Computed values

When the (0 1 0) surface of Y$_{2}$ScGaN$_{4}$ (C2/m, No. 12) (thickness t = 6.5 Å) is calculated with r2SCAN+D3(BJ), the CBM depth below vacuum is 1.79 eV.

We ran HSE06 hybrid DFT on P substituting for Te (site 7 of 8) in MgCd6HgTe8 (Pm) (1 in 16) and found that its computed largest spacing between adjacent energy levels near the Fermi level is 1.308 eV and its computed ε(lowest unoccupied) − ε(highest occupied) is 0.000 eV.

We ran HSE06 hybrid DFT on a neutral Ga vacancy in Mg$_{3}$Ga (Pmmn, No. 59) (cell size N$_{atoms}$ = 32) and found that its electronic DOS in a window of about ±0.4 eV centered on the Fermi energy is 0.329 states/eV per atom.

We ran mBEEF on neutral H at an interstitial site in BaMg$_{2}$Ag$_{4}$ (I4/mmm, No. 139) (cell size N$_{atoms}$ = 28) and found that its electronic DOS in a window of about ±0.4 eV centered on the Fermi energy is 0.355 states/eV per atom.

When neutral antisite W on the Ge sublattice in WRuGe$_{2}$ (Fm$\bar{3}$m, No. 225) (cell size N$_{atoms}$ = 32) is calculated with HISS, the electronic DOS in a window of about ±0.4 eV centered on the Fermi energy is 0.753 states/eV per atom.

When Cl substituting for O (site 1 of 2) in CsH2AsO4 (Fdd2) (1 in 16) is calculated with DFT (PBEsol), the net spin magnetisation per cell is 1 Bohr magnetons and the max. atomic spin moment m$_{s}$ is 0.158 Bohr magnetons.

When neutral antisite Cd on the Zn sublattice (site 1 of 4) in CdZn$_{4}$S$_{5}$ (Cm, No. 8) (cell size N$_{atoms}$ = 30) is calculated with HSE06 hybrid DFT, the computed largest spacing between adjacent energy levels near the Fermi level is 2.881 eV and the computed ε(lowest unoccupied) − ε(highest occupied) is 2.881 eV. In the lab, CdZn4S5 (alloy, F-43m) shows a band gap of 3.25 eV (film, 190 nm, optical absorption).

We ran MGGAC on the (11$\bar{2}$0) surface of lithium metaantimonate (R$\bar{3}$c, No. 167) (thickness t = 10.4 Å) and found that its CBM depth below vacuum is 5.92 eV.

We ran r2SCAN+D3(BJ) on YAlCO (P6$_{3}$mc, No. 186) and found that its CBM effective mass is 0.48 m0.

We ran DFT (PBEsol) on Re on the W site in WAlO$_{4}$ (Cmmm, No. 65) (site fraction 1/4) (remark: doubtful: a reported test of magnetic order or of stability may not show what is said of it) and found that its substitution energy is 1.27 eV.

When the (100) surface of UOS (P4/nmm) (5.6 Å film) is calculated with r2SCAN meta-GGA (remark: doubtful: it includes the strain energy of another functional's geometry), the γ$_{surf}$ is 0.97 J m⁻².

We ran DFT (PBEsol) on Cd substituting for In (site 6 of 7) in In7P4As2Sb (Imm2) (1 in 14) and found that its computed ε(lowest unoccupied) − ε(highest occupied) is 0.000 eV.